DFT results

According to PET-OMat-S (machine-learned potential), TaTi2MoP4 (Pmm2) has an average volume per atom of 15.3 A^3/atom.
At the GGA-PBEsol level, Sr2TaNbO7 (Cm) shows an enthalpy of formation of -2.98 eV/atom.
At the r²SCAN level, Ti2ZrMoC4 (Pmmm) shows a unit-cell edge length a of 3.125 Å, a unit-cell parameter b of 4.431 Å, a lattice parameter c of 6.290 Å, a crystal density of 6.311 g/cm³ and an avg. NN distance rNN of 2.188 Å.
According to vdW-DF2, TiS (P63/mmc) has an average volume per atom of 16.3 A^3/atom. In the lab, TiS (P63/mmc) shows a volume of 15.18 Å³/atom (diffraction).
According to PBEsol+D3(BJ), ZnPS3 (R-3) has an enthalpy of formation of -0.54 eV/atom.
According to MN15, SrZnCdF6 (P312) ((0001)-plane biaxial strain: +2%) has a theoretical smallest direct gap of 8.467 eV, a strain energy Es of 2.431 meV/atom and an average of the two in-plane principal stresses (tension taken as positive) of 1.411 GPa.
At the r²SCAN level, NbNi4 (I4/m) shows an enthalpy of formation of -0.17 eV/atom.
According to EAM (force field), cubic Pt3Al (remark: without LO-TO splitting) has a highest-frequency Γ mode without LO–TO splitting of 274 cm^-1.
At the r²SCAN level, NbGe (P63/mmc) shows a theoretical energy gap of 0.00 eV.
At the rev-vdW-DF2 level, NiWF6 (R-3) (remark: doubtful: it includes the strain energy of another functional's geometry) shows an enthalpy of formation of -2.18 eV/atom.
At the vdW-DF2 level, B2CO (I-42d) shows an average volume per atom of 6.7 A^3/atom.
According to vdW-DF-C09, CdHg3Zn2Se6 (P1) (remark: doubtful: it includes the strain energy of another functional's geometry) has an enthalpy of formation of -0.36 eV/atom.
According to vdW-DF2, Ba2AlSi (Amm2) has an enthalpy of formation of -0.38 eV/atom.
At the PBEsol+SOC level, CrMn2Ni (Fm-3m) (remark: doubtful) shows a mean density of states in a window of roughly ±0.2 eV centred on EF of 1.083 states/eV per atom, a largest local magnetic moment (spin contribution) of 3.397 Bohr magnetons and a magnitude of the largest atomic orbital magnetic moment of 0.050 Bohr magnetons.
According to DFT-LDA, NiSi (P63/mmc) (remark: doubtful: it includes the strain energy of another functional's geometry) has an enthalpy of formation of -0.04 eV/atom. As measured, NiSi (Pnma) has a formation enthalpy of -89.6 kJ/mol (298 K).
According to optB88-vdW, SrMgZn2Ga2 (P-3m1) has a mean density of states in a window of roughly ±0.2 eV centred on EF of 0.390 states/eV per atom.